Calculated properties

- LuNiGa5 (P4/mmm): DFT (PBEsol) mean atomic volume 16.3 Å3/atom
- BSe (P-3m1): DFT-LDA mean atomic volume 15.8 Å3/atom
- Ba4SnBr10 (I4/m): r2SCAN meta-GGA mean atomic volume 37.0 Å3/atom
- Hg5S6Sn (P2/m): PET-OMat-S (machine-learned potential) mean atomic volume 22.6 Å3/atom
- La2O7Ti2 (C2/m): r2SCAN meta-GGA mean atomic volume 16.5 Å3/atom; vs expt.: La2O7Ti2 (P21): volume 12.65 Å³/atom (diffraction)
- PtPd6Au (P4/mmm): EAM (force field) mean atomic volume 14.9 Å3/atom
- Pt4RuZn (P4/mmm): PET-OMat-S (machine-learned potential) mean atomic volume 14.9 Å3/atom
- Bi4Br2CaO6 (I4/mmm): HSE06+D3(BJ) mean atomic volume 17.6 Å3/atom
- NiVO4 (P2/c), at 1.5 GPa: r2SCAN meta-GGA mean atomic volume 9.2 Å3/atom
- F6NbV (Fm-3m): r2SCAN meta-GGA (remark: not the ground state) mean atomic volume 16.3 Å3/atom
- AlCuF6 (P-3), -1.6% biaxial strain in the (0001) plane: DFT (PBEsol) (remark: doubtful) mean atomic volume 10.9 Å3/atom
- Cl6CsInPb (P312), +1.5% biaxial strain in the (0001) plane: r2SCAN meta-GGA mean atomic volume 37.2 Å3/atom
- Tl-2212 (Ba2CaCu2O8Tl2), +1.6% uniaxial strain along [100]: PET-MAD-S 1.6 (machine-learned potential) mean atomic volume 14.8 Å3/atom; vs expt.: unstrained Ba2CaCu2O8Tl2 (I4/mmm): volume 14.52 Å³/atom (diffraction)
- CCl2La2 (P-3m1): LDA+U mean atomic volume 24.6 Å3/atom
- 9R-SZn (R3m): PET-OMat-S (machine-learned potential) mean atomic volume 20.2 Å3/atom; vs expt.: SZn (8-layer polytype, P63mc): volume 19.71 Å³/atom (diffraction)
- Sc2O3 (C2/m): PET-OMAD-S (machine-learned potential) mean atomic volume 11.9 Å3/atom; vs expt.: Sc2O3 (Ia-3): volume 11.80 Å³/atom (diffraction)